First-principles data

[DFT-HSE06] Pb5S4Se(100) surface (I4/mmm, No. 139), 4.2 Å film: ionisation energy = 5.2 eV
[DFT-PBE] Si2GeN4 (Imma, No. 74): ρ_calc = 4.856 g/cm³, average nearest-neighbor distance = 1.838 Å, a-axis lattice constant = 5.623 Å, b = 5.643 Å, unit-cell edge length c = 7.967 Å, average nearest-neighbor distance around Ge (CN = 4) = 1.973 Å
[r²SCAN+D3(BJ)] zincblende germanium carbide: computed max. energy gap near E_F = 1.907 eV, computed E_gap (HOMO-LUMO) = 1.907 eV
[DFT-PBEsol] Hf3ZrO8 (hafnium zirconium oxide) (Amm2, No. 38), neutral V_O (site 2 of 6), 24-atom cell, from the pure elements (remark: doubtful: it includes the strain energy of another functional's geometry): defect formation energy = 6.2 eV
[PBE+D3(BJ)] TaSSe (P63mc, No. 186), sheet, 1 layer: average nearest-neighbor distance = 2.514 Å, separation of the outermost nuclei along the surface normal = 3.244 Å, a-axis lattice constant = 3.375 Å
[PBE0@PBE] scheelite lanthanum niobate(001) surface, 5.9 Å film: ionisation energy = 8.4 eV
[DFT-PBE] TiCrP (titanium chromium phosphide) (P-62m, No. 189): volume per atom = 13 Å3/atom [experiment: volume 12.96 Å³/atom (diffraction)]
[DFT-PBE] SnMoS4 (tin molybdenum sulfide) (P-6m2, No. 187), vanadium at the Mo position, 1 in 4 (remark: doubtful: it includes the strain energy of another functional's geometry): substitution energy E_sub = -0.1 eV
[PBE+D3(BJ)] HfSnS2Te2 (P3m1, No. 156), Bi_Sn, under -0.5% of biaxial strain in the (0001) plane, 1 in 4: average DOS within approximately ±0.4 eV of the Fermi level = 0.297 states/eV per atom
[PET-OMat-S (machine-learned potential)] Li2NbVF6 (lithium niobium vanadium fluoride) (R3, No. 146): volume per atom = 12 Å3/atom
[DFT-r2SCAN] Ta2Nb3TiC6 (tantalum niobium titanium carbide) (Pm, No. 6), Cl_C (next to 1 Nb, 4 Ta and 1 Ti), 8.33% Cl: average DOS within approximately ±0.4 eV of the Fermi level = 0.303 states/eV per atom
[PET-OMat-S (machine-learned potential)] Hf8C5N (C222, No. 21): K_0 = 198 GPa